SnLi4Se4 in Pnma
functional: r2SCAN+rVV10
heat of formation: -1.11 eV per atom

CrO2 in Pnma
functional: r2SCAN+U
heat of formation: -2.00 eV per atom
experiment: CrO2 (P42/mnm): formation enthalpy = -582 kJ/mol (298 K)

G-phase Co16Ta6Si7
functional: r2SCAN meta-GGA
heat of formation: -0.48 eV per atom

Mn6YGe6 in P6/mmm
functional: r2SCAN meta-GGA
heat of formation: -0.28 eV per atom

YNiSn in Pnma
functional: r2SCAN meta-GGA
heat of formation: -0.71 eV per atom

In4Sb3P in P-43m
functional: HSE06 hybrid DFT
heat of formation: -0.22 eV per atom

perovskite ScNdO3
functional: r2SCAN+U
heat of formation: -3.88 eV per atom

Sc5Si3 in P63/mcm
functional: r2SCAN meta-GGA
heat of formation: -0.81 eV per atom
experiment: formation enthalpy = -719.1 kJ/mol (solute-solvent drop calorimetry at 1473 K)

Ni2Mg4Sc in I4/mmm, non-spin-polarized
functional: r2SCAN meta-GGA
heat of formation: 0.09 eV per atom

GaV3N in Cmcm
functional: r2SCAN meta-GGA
heat of formation: -0.77 eV per atom

Mn3Ni in P63/mmc
functional: r2SCAN meta-GGA
heat of formation: -0.12 eV per atom

r-Al2Ti
functional: r2SCAN meta-GGA
heat of formation: -0.47 eV per atom

ZnBaGe in P63/mmc, non-spin-polarized
functional: r2SCAN meta-GGA
heat of formation: -0.60 eV per atom

CuZr4Ge in I422
functional: r2SCAN meta-GGA
heat of formation: -0.44 eV per atom

Pd6FeTi in P4/mmm
functional: r2SCAN meta-GGA
heat of formation: -0.41 eV per atom

GaCdCuS3 in Cm
functional: r2SCAN+rVV10
heat of formation: -0.71 eV per atom